rhombohedral GeBiTe3 (#148) was studied in HSE06+D3(BJ), where its theoretical band-gap energy equals 0.64 eV.

Within DSH, trigonal scandium gallium aluminum nitride (ScGaAlN3) (#156) (+1.5% equibiaxial strain in (0001)) is found to have a theoretical band-gap energy of 2.85 eV.

monoclinic Hg3Ga3SbAs2Te3 (#8) was studied in HSE06, where its theoretical band-gap energy equals 0.00 eV.

MgTiGa2 (P4/mmm) was studied in r2SCAN, where its theoretical band-gap energy equals 0.00 eV.

CdI2-type hafnium(IV) selenide (sheared by +1.8% between the [1-100] and [11-20] axes) was studied in vdW-DF3-opt1, where its theoretical band-gap energy equals 0.27 eV. Measurements on unstrained HfSe2 (1T octahedral layered, P-3m1) find a band gap of 1.13 eV.

tetragonal intermetallic ScHfAg4 (#123) was studied in AM05, where its theoretical band-gap energy equals 0.00 eV.

trigonal trisilver phosphate (#164) (+0.5% uniaxial deformation along [11-20]) was studied in PBEsol (remark: doubtful: the gap is so narrow that the bands may be crossed or inverted), where its theoretical band-gap energy equals 0.07 eV.

Within HSE06, trigonal intermetallic WRuAl (#151) (lattice fixed to that of WCuAl) is found to have a theoretical band-gap energy of 0.00 eV.

orthorhombic intermetallic ZnTaPt2 (#25) was studied in HSE06, where its theoretical band-gap energy equals 0.00 eV.

Within mBJ, tetragonal magnesium silver gallium telluride (Mg2AgGaTe4) (#121) is found to have a theoretical band-gap energy of 2.09 eV.

trigonal discandium trisulfide (#164) was studied in r2SCAN+D3(BJ), where its theoretical band-gap energy equals 1.89 eV. Measurements on Sc2S3 (Fddd) find a band gap of 2.8 eV.

ottemannite ditin trisulfide (-1.5% equibiaxial strain in (001)) was studied in SCAN+rVV10, where its theoretical band-gap energy equals 0.79 eV. As measured, unstrained Sn2S3 (Pnma) has a band gap of 1.1 eV (single crystal, 300 K, indirect, XPS and IPES).

cubic intermetallic MgLa2Al (#225) (lattice fixed to that of MgY2Al) was studied in MS2, where its theoretical band-gap energy equals 0.00 eV.

Within HSE12s, monoclinic Ca2Os2Ge2C (#12) (lattice fixed to that of Ca2Fe2Ge2C) is found to have a theoretical band-gap energy of 0.00 eV.

Within rev-vdW-DF2, monoclinic Ag2CdSiSTe3 (#8) is found to have a theoretical band-gap energy of 0.24 eV.

Within HISS, orthorhombic BeZn3Se3Te (#25) is found to have a theoretical band-gap energy of 2.76 eV.